According to PBE, Zn3SSeTe in P3m1, no. 156 (-0.75% equibiaxial strain in (0001)) has an energy relative to the unstrained cell of 1.139 meV/atom and a mean in-plane stress, positive in tension of -0.861 GPa.
In experiments on SnS (Fm-3m), the volume is 24.39 Å³/atom (diffraction). At the PBEsol level, rock-salt tin(II) sulfide in Fm-3m, no. 225 shows a volume of 23.6 Å³ per atom.
At the PET-OMat-S (machine-learned potential) level, MnRhNiSn in F-43m, no. 216 (+2% equibiaxial strain in (111)) shows an energy relative to the unstrained cell of 10.15 meV/atom and a mean in-plane stress, positive in tension of 5.374 GPa.
According to LDA, NiZnN2Cl2 in Amm2, no. 38 (at a pressure of 6 GPa) (remark: doubtful: the average over energy may be far from the value at the Fermi level itself, and can even change the other way) has a density of states within about 0.2 eV of the Fermi level of 0.418 states/eV per atom.
According to PBE, V3FeCo2C in Fd-3m, no. 227 has a volume of 11.0 Å³ per atom.
Experimentally, ZnIn2Te4 (I-4) at ambient pressure has a highest zone-centre phonon of 171 cm⁻¹ (far-infrared reflectivity). At the PBEsol level, defect chalcopyrite zinc indium telluride (at a pressure of 1.5 GPa) (remark: without LO-TO splitting) shows a top optical phonon of 192 cm⁻¹.
At the LDA level, FeIrMn2 in Fm-3m, no. 225 shows a calculated band gap of 0.00 eV.
At the Tersoff (force field) level, ordered Si0.5Ge0.5 in P21/m, no. 11 (-1.2% equibiaxial strain in (001)) shows a lowest optical phonon at the zone centre (negative if imaginary) of 126.1 cm⁻¹.